First-principles data

According to GGA-PBE, HoCoIn (Pnma) has a volume of 19.9 Å3/atom.
According to GGA-PBEsol, chalcopyrite silver thiogallate has a volume of 21.0 Å3/atom. Experiment gives it a volume of 21.15 Å³/atom (diffraction).
According to GGA-PBEsol, Cs4SnPbCl12 (P4/mmm) has a volume of 30.9 Å3/atom.
According to GGA-PBE, ZnTiSb2 (R3m) has a volume of 30.3 Å3/atom.
At the r²SCAN level, Li2Mn3GaO8 (R-3m) (at a pressure of 8 GPa) shows a volume of 9.2 Å3/atom.
At the GGA-PBE level, α-tin (at a pressure of 3 GPa) shows a volume of 34.3 Å3/atom. When Sn (Fd-3m) at ambient pressure is measured, the volume is 34.19 Å³/atom (diffraction).
According to r²SCAN, ReO3-type scandium fluoride has a volume of 16.4 Å3/atom. Experiment gives it a volume of 16.15 Å³/atom (300 K, diffraction).
At the r²SCAN level, SrAl2HfO6 (P4/mmm) shows a volume of 9.9 Å3/atom.
According to r²SCAN, MgRh6P4 (P-6m2) has a volume of 13.7 Å3/atom. In the lab, it shows a volume of 13.69 Å³/atom (diffraction).
According to GGA-PBE, InGa2N3 (R3) (-1.2% biaxial strain parallel to (0001)) has a volume of 12.9 Å3/atom.
According to GFN1-xTB (tight binding), GaAlP2 (R3m) (at a pressure of 1.5 GPa) has a volume of 21.5 Å3/atom.
According to LAK, Ta2VN3 (P-6) has a volume of 11.0 Å3/atom.